First-principles data

Fe<sub>3</sub>CoLi<sub>2</sub>O<sub>6</sub> [C2/m, No. 12] / r2SCAN+U / formation energy per atom -1.73 eV/atom
NaGd(CO3)2 [Pmc21] / r²SCAN (remark: the magnetic order is undecided) / highest magnetic moment on any atom 6.90 μB / magnetization 0.00 T / energy of the lowest non-ferromagnetic order relative to the ferromagnetic state 0.0 meV per magnetic atom
PbTe [Pm-3m] / r2SCAN+rVV10 / average volume per atom 31.1 Å^3/atom [experimental value: PbTe (Fm-3m): volume 33.90 Å³/atom (diffraction)]
TlFe3(SO4)2(OH)6 [R-3m] / r²SCAN / average volume per atom 10.6 Å^3/atom [experimental value: TlFe3(SO4)2(OH)6 (R32): volume 10.48 Å³/atom (183 K, diffraction)]
Au2V2F15 [C2/m] / r2SCAN+U / density ρ 3.98 g/cc / E<sub>compound</sub> − E<sub>competing</sub> phases 39 meV atom⁻¹
AlNi<sub>2</sub>LiO<sub>6</sub> [C2/m, No. 12] / r²SCAN / bulk modulus K 83 GPa
CdLaCsTe<sub>3</sub> [Cmcm, No. 63], species: O2, start: crystal / GGA-PBE / energy released on O<sub>2</sub> uptake 6.67 eV per molecule / first-step O<sub>2</sub> uptake by mass 1.8 %
Ti<sub>2</sub>CrMnO<sub>6</sub> [P1, No. 1] / r2SCAN+U / highest magnetic moment on any atom 4.11 μB / magnetization 0.11 T / energy of the lowest non-ferromagnetic order relative to the ferromagnetic state -55.2 meV per magnetic atom
Li5CSe2 [I4/m] / r²SCAN / formation energy per atom -1.07 eV/atom
WO2Cl2 [Cc] / r2SCAN+rVV10 / formation energy per atom -1.81 eV/atom [experimental value: WO2Cl2 (phase not stated): formation enthalpy -780 kJ/mol (298 K)]
PtIrLa [P2<sub>1</sub>3, No. 198] / r²SCAN / average volume per atom 23.8 Å^3/atom
ZrHfS<sub>2</sub> [P-6m2, No. 187], non-spin-polarized / r²SCAN / rigidity modulus 97 GPa / modulus of elasticity 239 GPa
HfB<sub>2</sub> (hafnium diboride) [R-3m, No. 166] / GGA-PBE / formation energy per atom -0.60 eV/atom [experimental value: HfB2 (P6/mmm): formation enthalpy -328.5 kJ/mol (298 K, fluorine bomb calorimetry)]
Ti<sub>2</sub>BN [Cmcm, No. 63] / r²SCAN / formation energy per atom -1.45 eV/atom
RhCoTiSi [F-43m, No. 216] / r2SCAN+rVV10 / average volume per atom 12.8 Å^3/atom
Pb<sub>2</sub>Rh<sub>3</sub>Gd [P-3m1, No. 164] / r²SCAN / average volume per atom 19.2 Å^3/atom
Sn<sub>2</sub>Ag<sub>2</sub>Sr [I4/mmm, No. 139] / GGA-PBE / formation energy per atom -0.36 eV/atom
Mn<sub>2</sub>Na<sub>7</sub>Cl<sub>9</sub>F<sub>2</sub> [C2/m, No. 12] / r2SCAN+U / density ρ 2.40 g/cc / E<sub>compound</sub> − E<sub>competing</sub> phases 37 meV atom⁻¹
Th<sub>2</sub>BaP<sub>2</sub> [I4/mmm, No. 139] / r²SCAN / density ρ 6.86 g/cc / E<sub>compound</sub> − E<sub>competing</sub> phases 131 meV atom⁻¹ / E<sub>coh</sub> 5.40 eV/atom / DOS(E<sub>F</sub>) 0.84 per eV per atom
MoO<sub>3</sub> (molybdic oxide) [Pm, No. 6] / r2SCAN+U+rVV10 / average volume per atom 13.3 Å^3/atom [experimental value: MoO3 (Pnma): volume 12.69 Å³/atom (diffraction)]
K2PtO2 [Immm] / GGA-PBE / total magnetic moment per atom 0.00 μB per atom
Nb<sub>3</sub>TeI<sub>4</sub>Br<sub>3</sub> [P3m1, No. 156] / r2SCAN+rVV10 / total magnetic moment per atom 0.00 μB per atom
InBi (indium monobismuthide) [P4/nmm, No. 129] / GGA-PBE / formation energy per atom 0.00 eV/atom
SrCaCu4S4 [P21/m] / r2SCAN+rVV10 / density ρ 4.91 g/cc / E<sub>compound</sub> − E<sub>competing</sub> phases 30 meV atom⁻¹ / E<sub>coh</sub> 4.40 eV/atom